DFT results

CoLa₂MnO₆ in No. 12 by r2SCAN+U → magnetisation 0.59 T [expt.: CoLa2MnO6 (P21/c): saturation moment per atom = 0.568 μB (powder, 5 K, vibrating-sample magnetometry at 5 T)]
Cl₈CsMn₂Sb in No. 155 by r2SCAN+U+rVV10 → sizes of spin moments (with spin-orbit coupling, Mn) 4.25 μB
Bi₂Hf₃Zr₂ in No. 12 by r²SCAN → elastic constant (C44) 64.4 GPa, elastic constant (C55) 44.6 GPa, elastic constant (C66) 76.3 GPa, elastic constant (C15) 16.9 GPa, elastic constant (C25) 7.3 GPa, elastic constant (C35) -8.3 GPa
CaAg3Zn2 in Cmcm by r²SCAN → electrons per atom (filled shells, Ag 4d) 9.9, band centre from the Fermi level (filled shells, Ag 4d) -5.15 eV, electrons per atom (filled shells, Zn 3d) 10, band centre from the Fermi level (filled shells, Zn 3d) -7.59 eV
IrNiSr₆ in No. 12 by r2SCAN+rVV10 → mean Bader basin volume (Sr) 35.1 Å³, mean Bader basin volume (Ni) 54.6 Å³, mean Bader basin volume (Ir) 60.9 Å³
Cs₂F₁₂KV₃ in No. 2 by r2SCAN+U → elastic constant (C44) 22.7 GPa, elastic constant (C55) 20.6 GPa, elastic constant (C66) 21.9 GPa, elastic constant (C14) -0.1 GPa, elastic constant (C15) 3.8 GPa, elastic constant (C16) 3.3 GPa
GaScZr₂ in No. 123 by r²SCAN → quadrupole coupling size (Zr) 9.63 MHz, highest NQR line (Zr) 2.76 MHz, field gradient Vzz (Ga) -1.00 ×10²¹ V/m², field gradient's asymmetry (Ga) 0.00, quadrupole coupling size (Ga) 4.14 MHz, highest NQR line (Ga) 2.07 MHz
Se₄SnY₂ in No. 227 by r2SCAN+rVV10 → mean Bader charge (Y) 1.97 e, mean Bader charge (Sn) 1.00 e, mean Bader charge (Se) -1.24 e
Y6AgTe3Se2 in C2/m by r2SCAN+rVV10 → calculated band gap 0.0 eV
Al₂CrF₉ in No. 164 by r2SCAN+U → nearest neighbours (Al–F) 1.80 Å, nearest neighbours (Cr–F) 1.90 Å
Mg₂RhSn in No. 194 by r²SCAN → calculated band gap 0.0 eV
Ba₃O₇Pu₂ in No. 139 by HSE06 → calculated least direct gap 3.64 eV